DFT results

Compound & Space group & System & lab value & Functional & Remark & Result \\
\hline
NbSrO$_{3}$ & R$\bar{3}$m, no. 166 & - & NbSrO3 (Pnma): volume = 13.07 Å³/atom (diffraction) & DFT-r2SCAN & - & volume 13.2 Å³/atom \\
WVSi$_{4}$(0 1 0) surface & Cmmm, no. 65 & 15.6 Å thick layer & - & DFT-r2SCAN & - & density of states within about 0.2 eV of the Fermi level 0.486 states/eV per atom \\
ordered GaP$_{0.5}$As$_{0.5}$(11$\bar{2}$0) surface & P3m1, no. 156 & 9.8 Å thick layer & GaP0.5As0.5 (alloy, F-43m): smallest direct gap = 2.04 eV (polycrystal, 1e+17 carriers per cm³, 300 K, electroreflectance) & HSE06@PBE & - & calculated smallest direct gap 2.215 eV \\
SnGe & P-3m1 & - & - & r2SCAN+SOC & - & density of states within about 0.4 eV of the Fermi level 0.181 states/eV per atom \\
Re$_{2}$C & P6$_{3}$/mmc, no. 194 & neutral oxygen interstitial defect (O$_{i}$), supercell of 24 atoms & - & DFT (LDA) & - & density of states within about 0.4 eV of the Fermi level 0.361 states/eV per atom \\
ordered MgSn$_{0.5}$Si$_{0.5}$N$_{2}$(1 0 0) surface & I$\bar{4}$, no. 82 & 4.7 Å thick layer & - & PET-OMat-S (machine-learned potential) & - & surface energy 1.51 J/m2 \\
WSe$_{2}$ & - & 2D slab & - & DFT-HSE06 & - & calculated band gap 2.00 eV \\
PdTa$_{2}$S$_{6}$ & C2/m, no. 12 & 2D slab, 1L & - & PET-OMAD-S (machine-learned potential) & doubtful: it includes the strain energy of another functional's geometry & energy of formation -0.91 eV/atom \\
ordered InTe$_{0.375}$Se$_{0.375}$S$_{0.25}$ & P3m1, no. 156 & - & - & PBE+D3(BJ) & - & energy of formation -0.41 eV/atom \\
Co$_{2}$CaAs$_{2}$ & I4/mmm, no. 139 & neutral antisite arsenic on the cobalt sublattice (As$_{Co}$), supercell of 25 atoms & - & DFT-PBEsol & - & mean outward shift of the defect site's first shell of neighbours 0.235 Å; largest shift of a host atom 0.595 Å \\
AlAs & - & (001)-oriented slab, around 8 Å in thickness & - & DFT-PBEsol & - & lattice constant a 3.716 Å; mean distance to the nearest neighbour 2.575 Å; height between the outermost atoms 5.436 Å \\
CdLi$_{3}$(1 1 0) surface & Fm$\bar{3}$m, no. 225 & 13.9 Å thick layer & - & DFT-PBEsol & - & work function 3.29 eV \\
Al$_{2}$Ga$_{3}$InN$_{6}$ & P3m1, no. 156 & neutral gallium vacancy (V$_{Ga}$) (site 2 of 3), supercell of 36 atoms & - & DFT-PBE & - & mean outward shift of the defect site's first shell of neighbours 0.242 Å; largest shift of a host atom 0.253 Å \\
WC-type WN(11$\bar{2}$0) surface & - & 8.6 Å thick layer & WN (phase not stated): work function = 5 eV (capacitor top electrode material) & r2SCAN+rVV10 & - & work function 4.64 eV \\
InSb-I(1 1 0) surface & - & 4.6 Å thick layer & - & DFT-PBEsol & - & surface energy 0.38 J/m2 \\
ordered Hf$_{0.5}$Zr$_{0.5}$C & P4/mmm, no. 123 & - & - & PBE+rVV10L & - & density of states within about 0.4 eV of the Fermi level 0.152 states/eV per atom; energy of mixing from HfC and ZrC in the Fm-3m structure 4.057 meV/atom \\